Calculated properties

PET-OMat-S (machine-learned potential) gives tetragonal TiCaO3 [I4/mcm] (-0.75% uniaxial strain along [001]) an atomic volume of 11.5 A^3/atom. Experiment gives unstrained TiCaO3 (I4/mcm) a volume of 11.76 Å³/atom (298 K, diffraction).